Simulation summary

Formula & Symmetry & Method & Remark & Magnetic moment [μB/atom] & observed \\
\hline
MnAu4 & C2/m & r²SCAN+SOC & not the ground state & 0.00 & MnAu4 (tetragonal Ni4Mo-type, I4/m): saturation moment per atom 0.82 μB (4 K, SQUID magnetometry) \\
MoNb$_{2}$ZrS$_{8}$ & P3m1 & DFT-LDA & - & 0.00 & - \\